First-principles data

HISS gives copper metasilicate (CuSiO₃) (space group Pmma) (remark: not the ground state) a largest atomic spin magnetic moment of 0.804 μB.
MGGAC gives MnGa2S4 (space group I-4) (+3% biaxial strain in the (001) plane, other dimensions held) a largest atomic spin magnetic moment of 4.494 μB.
vdW-DF-cx predicts that ilmenite-type MnNiO3 (space group R-3) (-1% biaxial strain in the (0001) plane) has a largest atomic spin magnetic moment of 2.385 μB. When unstrained MnNiO3 (R-3) is measured, the ordered moment is 2.2 μB (for Mn, neutron diffraction).
LDA (VWN) predicts that VS2 (space group P63/mmc) (on the lattice of NbS2) has a largest atomic spin magnetic moment of 0.629 μB.
HSE06 gives Ba2IrNiO6 (space group Fm-3m) a largest atomic spin magnetic moment of 1.795 μB.
r²SCAN+rVV10 predicts that TiMnSn2O8 (space group Immm) has a largest atomic spin magnetic moment of 2.846 μB.
r²SCAN+rVV10 gives CoFBr (space group P21/m) (on the lattice of CoFCl) a largest atomic spin magnetic moment of 2.604 μB.
BLYP predicts that manganese hexafluorozirconate (MnZrF₆) (space group R3̄) has a largest atomic spin magnetic moment of 4.564 μB.
r²SCAN gives EuIn₂O₄I (space group P4/mmm) a largest atomic spin magnetic moment of 6.082 μB.
HISS predicts that the manganese yttrium bismuth oxide Mn₂YBiO₆ (space group R3) has a largest atomic spin magnetic moment of 4.330 μB.
LDA gives Cu₂InSbO₆ (space group R3) a largest atomic spin magnetic moment of 0.001 μB.
HSE06 gives Mo₃S₄Se₂ (space group P3m1) (using the Zr₃S₄Se₂ cell parameters) a largest atomic spin magnetic moment of 1.870 μB.
M08-SO gives MgMnC₂O₆ (space group R3̄) (-1% (101̄0) biaxial strain) a largest atomic spin magnetic moment of 4.595 μB.
LDA gives stannite-type CuMn2InSe4 (space group I-42m) a largest atomic spin magnetic moment of 4.547 μB.
HSE06 predicts that stranskiite (CuZn₂As₂O₈) has a largest atomic spin magnetic moment of 0.747 μB.
r²SCAN predicts that MnBeGeSiAs₄ (space group I4̄) has a largest atomic spin magnetic moment of 4.251 μB.
TASK gives Ni2SiO4 (space group Fd-3m) a largest atomic spin magnetic moment of 1.679 μB. Measurements on Ni2SiO4 (Pnma) find an ordered moment of 2.03 μB (for Ni, 2 K, neutron powder diffraction).
optB86b-vdW+U gives LaMnSbO6 (space group P312) a largest atomic spin magnetic moment of 3.004 μB.
r²SCAN+D3(BJ) gives SmYO₂Br₂ (space group Imma) (+1% biaxial strain in (001), no Poisson relaxation) a largest atomic spin magnetic moment of 4.866 μB and a mean biaxial stress (tension positive) of 1.755 GPa.
HSE06 predicts that the strontium chromium niobium oxide Sr₂CrNbO₆ (space group C2/m) (external pressure of 2 GPa) (remark: not the ground state) has a largest atomic spin magnetic moment of 2.545 μB.
optPBE-vdW predicts that the strontium titanium fluoride SrTiF₅ (space group C2/c) (external pressure of 6 GPa) has a largest atomic spin magnetic moment of 0.884 μB.
LDA+U+SOC gives GdScO2 (space group R-3m) (at 4 GPa) a largest atomic spin magnetic moment of 6.812 μB and a magnitude of the largest atomic orbital magnetic moment of 0.015 μB.
HSE06 predicts that Sr₂Ag₂NiO₂Se₂ (space group I4/mmm) has a largest atomic spin magnetic moment of 0.002 μB.
HSE06 gives intermetallic Li₃CeBi₂ (space group P3̄m1) (+1.5% biaxial strain in (101̄0), no Poisson relaxation) a largest atomic spin magnetic moment of 0.995 μB, a strain-induced change in total energy of 1.933 meV per atom and a mean biaxial stress (tension positive) of 1.275 GPa.